## Be₂C₃ (Pnnm, orthorhombic)
r2SCAN results
remark: without LO-TO splitting
top zone-centre optical mode: 1880 cm⁻¹

## beta-BaZrP₂O₈
HSE06 results
remark: without LO-TO splitting
top zone-centre optical mode: 1226 cm⁻¹

## Nb3Ir (Pm-3n)
PBEsol results
remark: without LO-TO splitting
top zone-centre optical mode: 292 cm⁻¹

## Ca₆S₅Se (C2/m, monoclinic), uniaxial strain ∥ [100]: -3%, transverse dimensions constant
r2SCAN results
remark: without LO-TO splitting
top zone-centre optical mode: 287 cm⁻¹

## TaCuGe (P6₃/mmc, hexagonal), in the unit cell of ZrCuGe
PET-OMat-S (machine-learned potential) results
remark: without LO-TO splitting
top zone-centre optical mode: 269 cm⁻¹

## β-Ge3N4 (P63/m), +3.6% shear strain between [1-100] and [11-20]
PBEsol results
remark: without LO-TO splitting
top zone-centre optical mode: 891 cm⁻¹
experimental value: unstrained Ge3N4 (Fd-3m): highest zone-centre phonon 854 cm⁻¹ (polycrystal, Raman)

## cooperite (platinum(II) sulfide), -1.5% strain applied along the [100] axis
GFN1-xTB (tight binding) results
remark: without LO-TO splitting
top zone-centre optical mode: 371 cm⁻¹

## LaAu₂B₂C (I4/mmm, tetragonal)
vdW-DF3-opt1 results
remark: without LO-TO splitting
top zone-centre optical mode: 1401 cm⁻¹

## PbSnSe₂ (P4/mmm, tetragonal), +1.6% biaxial strain parallel to (001)
PBEsol results
remark: without LO-TO splitting
top zone-centre optical mode: 103 cm⁻¹

## SrCo₂GeP (I4mm, tetragonal)
MACE-MPA-0 (machine-learned potential) results
remark: without LO-TO splitting
top zone-centre optical mode: 346 cm⁻¹

## ordered Sn₀.₁₂₅Ge₀.₂₅Si₀.₆₂₅ (I4̄2m, tetragonal)
vdW-DF-C09 results
remark: without LO-TO splitting
top zone-centre optical mode: 481 cm⁻¹

## Hg₆S₂SeTe₃ (P3m1, trigonal)
PET-OMat-S (machine-learned potential) results
remark: without LO-TO splitting
top zone-centre optical mode: 235 cm⁻¹

## Sr2NiO3 (Immm)
PBEsol results
remark: without LO-TO splitting
top zone-centre optical mode: 574 cm⁻¹

## ordered K₂S₀.₅Se₀.₅ (C2/m, monoclinic)
r2SCAN+rVV10 results
remark: without LO-TO splitting
top zone-centre optical mode: 205 cm⁻¹

## HfScAu₈Zn₂ (P1̄, triclinic)
PBEsol results
remark: without LO-TO splitting
top zone-centre optical mode: 235 cm⁻¹

## Sr₂CdCl₆ (P3̄1m, trigonal), at a pressure of 1.5 GPa
rev-vdW-DF2 results
remark: without LO-TO splitting
top zone-centre optical mode: 213 cm⁻¹

## HfSe₂Cl₂ (P1̄, triclinic)
rVV10 results
remark: without LO-TO splitting
top zone-centre optical mode: 295 cm⁻¹

## LaRuIrB₂ (I4̄m2, tetragonal)
PBEsol results
remark: without LO-TO splitting
top zone-centre optical mode: 596 cm⁻¹

## K₂CaZrS₄ (P2/m, monoclinic)
Hartree-Fock results
remark: without LO-TO splitting
top zone-centre optical mode: 321 cm⁻¹

## HfMn₂O₆ (P3̄1m, trigonal)
PBEsol results
remark: not the ground state; without LO-TO splitting
top zone-centre optical mode: 761 cm⁻¹

## InBiO₂ (P6₃/mmc, hexagonal), -2.4% biaxial strain parallel to (112̄0)
r2SCAN results
remark: without LO-TO splitting
top zone-centre optical mode: 561 cm⁻¹

## ordered Ge₀.₃Si₀.₇ (Imm2, orthorhombic)
HSE06 results
remark: without LO-TO splitting
top zone-centre optical mode: 511 cm⁻¹
experimental value: Ge0.3Si0.7 (alloy, Fd-3m): highest zone-centre phonon 499 cm⁻¹ (film, Raman)

## gallium arsenide (P4₂/mnm, tetragonal), (001)-plane biaxial strain: +3.6%, cell clamped out of plane
r2SCAN results
remark: without LO-TO splitting
top zone-centre optical mode: 260 cm⁻¹
experimental value: unstrained GaAs (F-43m): highest zone-centre phonon 268.2 cm⁻¹ (far-infrared ellipsometry)

## Cu₂HgTiTe₄ (I4̄2m, tetragonal)
r2SCAN results
remark: without LO-TO splitting
top zone-centre optical mode: 282 cm⁻¹